Q: What does EAM (force field) give for L12 Pt3Pd?
A: The polycrystalline shear modulus in the Voigt-Reuss-Hill approximation is 64.07 GPa, the VRH Young's modulus is 178.7 GPa, the ω_max(Γ) of the simulation cell is 182.5 cm-1, the ΔE_mix vs. Fm-3m Pd and Fm-3m Pt is 2.102 meV atom⁻¹, the Voigt-Reuss-Hill Poisson ratio ν_VRH is 0.395 and the polycrystalline P-wave velocity is 4.378 km/s.

Task: estimate the PBEsol result for BN (Fm-3m).
Answer: polycrystalline shear modulus in the Voigt-Reuss-Hill approximation 342.6 GPa, VRH Young's modulus 800.1 GPa, ΔE relative to the ZB phase 1682 meV atom⁻¹ and Voigt-Reuss-Hill Poisson ratio ν_VRH 0.168
In the lab, BN (F-43m) shows a Poisson's ratio of 0.12 (single crystal, dense-aggregate value from single-crystal elastic constants). In the lab, BN (cubic, F-43m) shows a shear modulus of 405 GPa (polycrystal, 298 K, binderless sintered, grain size 2-12 um). In the lab, BN (phase not stated) shows a Young's modulus of 33.8 GPa (ceramic, 298 K, perpendicular to grain).

Q: What does PET-OMAD-S (machine-learned potential) give for niobium carbide (NbC) (#187) (cell parameters taken from NbN)?
A: The polycrystalline shear modulus in the Voigt-Reuss-Hill approximation is 132.7 GPa, the VRH Young's modulus is 351.9 GPa, the single-crystal elastic constant C11 is 518.1 GPa, the single-crystal elastic constant C12 is 223.5 GPa, the single-crystal elastic constant C13 is 215.2 GPa and the single-crystal elastic constant C33 is 705.8 GPa.
In experiments on unstrained NbC (B1, Fm-3m), the shear modulus is 188 GPa (300 K). In experiments on unstrained NbC (Fm-3m), the Young's modulus is 580 GPa.

Task: estimate the PET-OMat-S (machine-learned potential) result for AlB2-type yttrium disilicide.
Answer: polycrystalline shear modulus in the Voigt-Reuss-Hill approximation 11.84 GPa, VRH Young's modulus 33.80 GPa, single-crystal elastic constant C11 93.10 GPa, single-crystal elastic constant C12 92.06 GPa, single-crystal elastic constant C13 56.58 GPa and single-crystal elastic constant C33 107.3 GPa

Q: What does PBEsol give for RbO3Cl (#160)?
A: The polycrystalline shear modulus in the Voigt-Reuss-Hill approximation is 9.87 GPa, the VRH Young's modulus is 24.73 GPa, the single-crystal elastic constant C11 is 39.39 GPa, the single-crystal elastic constant C12 is 12.98 GPa and the single-crystal elastic constant C13 is 12.20 GPa.

Task: estimate the PET-OMat-S (machine-learned potential) result for AlRhRuNb (#99).
Answer: polycrystalline shear modulus in the Voigt-Reuss-Hill approximation 72.31 GPa, VRH Young's modulus 194.1 GPa, single-crystal elastic constant C11 276.2 GPa, single-crystal elastic constant C12 152.4 GPa, single-crystal elastic constant C13 180.8 GPa and single-crystal elastic constant C33 271.3 GPa

Q: What does PBEsol give for TiSiC2 (P-4m2) (-2.4% biaxial strain in the (110) plane)?
A: The polycrystalline shear modulus in the Voigt-Reuss-Hill approximation is 56.51 GPa, the VRH Young's modulus is 155.0 GPa, the strain-induced change in total energy is 8.182 meV atom⁻¹, the mean biaxial stress (tension positive) is -4.797 GPa and the Voigt-Reuss-Hill Poisson ratio ν_VRH is 0.372.

Q: What does PBEsol give for rock-salt CsH (Fm-3m)?
A: The polycrystalline shear modulus in the Voigt-Reuss-Hill approximation is 7.53 GPa, the VRH Young's modulus is 18.15 GPa, the single-crystal elastic constant C11 is 26.49 GPa, the single-crystal elastic constant C12 is 2.11 GPa, the single-crystal elastic constant C44 is 5.40 GPa and the ω_max(Γ) of the simulation cell is 489.7 cm-1.

Q: What does PBEsol give for ordered Rb0.5Na0.5Br (#123)?
A: The polycrystalline shear modulus in the Voigt-Reuss-Hill approximation is 8.27 GPa, the VRH Young's modulus is 21.27 GPa, the ω_max(Γ) of the simulation cell is 132.1 cm-1, the Voigt-Reuss-Hill Poisson ratio ν_VRH is 0.286, the polycrystalline P-wave velocity is 2.916 km/s and the transverse elastic wave velocity in the polycrystal is 1.597 km/s.

Q: What does LDA give for delafossite copper scandium oxide (#166)?
A: The polycrystalline shear modulus in the Voigt-Reuss-Hill approximation is 47.96 GPa, the VRH Young's modulus is 131.0 GPa, the single-crystal elastic constant C11 is 234.5 GPa, the single-crystal elastic constant C12 is 79.50 GPa and the single-crystal elastic constant C13 is 121.4 GPa.

Q: What does PET-OMAD-S (machine-learned potential) give for BaLiAs (#194)?
A: The polycrystalline shear modulus in the Voigt-Reuss-Hill approximation is 25.93 GPa, the VRH Young's modulus is 62.89 GPa, the single-crystal elastic constant C11 is 73.84 GPa, the single-crystal elastic constant C12 is 15.56 GPa, the single-crystal elastic constant C13 is 24.34 GPa and the single-crystal elastic constant C33 is 53.61 GPa.

Q: What does PET-OMAD-S (machine-learned potential) give for zinc telluride (ZnTe) (3 GPa)?
A: The polycrystalline shear modulus in the Voigt-Reuss-Hill approximation is 23.24 GPa, the VRH Young's modulus is 62.14 GPa, the single-crystal elastic constant C11 is 82.22 GPa, the single-crystal elastic constant C12 is 54.10 GPa, the single-crystal elastic constant C44 is 32.55 GPa and the Voigt-Reuss-Hill Poisson ratio ν_VRH is 0.337.
In experiments on ZnTe (F-43m) at ambient pressure, the shear modulus is 23.5 GPa, the C11 is 71.3 GPa (300 K) and the Poisson's ratio is 0.3. In experiments on ZnTe (cubic, F-43m) at ambient pressure, the C12 is 40.9 GPa and the C44 is 31.2 GPa. In experiments on ZnTe (zincblende, F-43m) at ambient pressure, the Young's modulus is 64 GPa (isotropic polycrystal average).